austenite (iron) by SevenNet-0 (machine-learned potential) (remark: not the ground state) → average volume per atom 10.7 Å³ per atom; vs measured: volume 11.58 Å³/atom (diffraction)
InAlGa2N3P in Pm by r2SCAN → average volume per atom 14.2 Å³ per atom
Cd2HgS3 in Imm2, -0.75% biaxial strain in the (001) plane by MACE-MPA-0+D3(BJ) (machine-learned potential) → average volume per atom 25.5 Å³ per atom
RuFe in R-3m by PBE (remark: not the ground state) → average volume per atom 12.8 Å³ per atom